First-principles data

We ran r2SCAN+U fit to orders on MnCrF5 in C2/c (transition: Curie) and found that its Weiss constant from a fit to ordered spin states is 16 K. Experimentally, MnCrF5 (phase not stated) has a Curie-Weiss temperature of -16 K (magnetic susceptibility).
When MnTiI5 in P2/c is calculated with r2SCAN+U+rVV10, the volume is 36.4 Å³/atom.
We ran DFT (PBE) on Sc4Ba3O9 in R-3m, no. 166 and found that its theoretical band-gap energy is 3.46 eV.
When BeSrSbH in P3m1, no. 156 is calculated with r2SCAN meta-GGA, the ΔEf is -0.73 eV per atom.
We ran r2SCAN+U on Li5Fe2Al3O10 in C2/m and found that its maximum local magnetic moment is 3.98 μ_B, its magnetization is 0.00 T and its energy of the lowest non-ferromagnetic order relative to the ferromagnetic state is -6 meV per magnetic atom.
We ran HSE06 hybrid DFT on TeO2 in Pca21 and found that its theoretical direct band gap is 4.78 eV, its theoretical band gap with SOC is 4.67 eV, its D_calc is 5.47 g/cc and its energy above the convex hull of competing phases is 31 meV atom⁻¹. Experiment gives TeO2 (alpha-TeO2 (paratellurite), P41212) a smallest direct gap of 3.79 eV (powder, diffuse reflectance spectroscopy). Experiment gives TeO2 (amorphous) an optical gap of 3.79 eV (UV optical absorption). Experiment gives TeO2 (paratellurite, P41212) a density of 6 g/cm³ (293 K).
We ran r2SCAN+rVV10 on MoPbSe3 in Pma2, no. 28 and found that its volume is 24.1 Å³/atom.
We ran r2SCAN meta-GGA on La3Co in Pnma and found that its D_calc is 6.60 g/cc, its energy of cohesion is 4.15 eV per atom and its density of states at the Fermi level is 0.94 per eV per atom.
When CsS3 in P-1, no. 2 is calculated with G0W0 from r2SCAN (with r2SCAN's spin-orbit coupling added), the theoretical smallest direct gap from G0W0 with spin-orbit coupling is 3.41 eV and the theoretical energy of the minimum direct gap above Eg in G₀W₀ with SO coupling is 0.20 eV.
We ran r2SCAN meta-GGA on bismuth ruthenate in Fd-3m, no. 227 and found that its ΔEf is -1.23 eV per atom.
We ran HSE06 hybrid DFT on Ni3Hf3SbAs3 in R3c, no. 161 and found that its theoretical direct band gap is 1.07 eV.
When V3O7 in C2/m is calculated with r2SCAN meta-GGA, the volume is 13.3 Å³/atom.